Calculated properties

4H-niobium(IV) selenide
functional: r²SCAN+rVV10
phonon cut-off frequency ν_max: 301 1/cm
arithmetic mean of the phonon frequencies: 177 1/cm
Debye temperature from the mean phonon frequency: 339 K
widest gap in the phonon density of states: 0 1/cm
zero-point energy: 32.9 meV/atom
specific heat capacity at constant volume c_V (T = 298 K): 0.279 J/(g K)
experiment: NbSe2 (layered hexagonal, P63/mmc): Debye temperature 224 K (single crystal, calorimetric, specific heat)

HfSn (P2₁3)
functional: PBEsol + spin-orbit coupling
superconducting critical temperature T_c at μ* = 0.10: 6.6 K
superconducting critical temperature T_c at μ* = 0.16: 4.5 K

GeOSr₃ (Imma)
functional: r²SCAN + spin-orbit coupling
remark: The undoped crystal's own electrons and holes change the coefficient by 10 μV/K or more up to 10¹⁸ per cm³ at 600 K and up to 10¹⁹ at 900 K, and the second set's often at heavier doping and lower temperature too. Those values hang on the gap, and on giving electrons and holes the same relaxation time. r2SCAN usually makes a gap too narrow. HSE06 gives these bands a gap of 0.56 eV
S_undoped(300 K): -8 μV/K
S_undoped(600 K): -1 μV/K
S_undoped(900 K): 3 μV/K

BaGaGeH (P3m1)
functional: HSE06 + spin-orbit coupling
Seebeck tensor component S_aa at 600 K without doping: -284 μV/K
Seebeck tensor component S_aa at 900 K without doping: -227 μV/K
undoped thermopower at 600 K with ∇T along c: -326 μV/K
undoped thermopower at 900 K with ∇T along c: -257 μV/K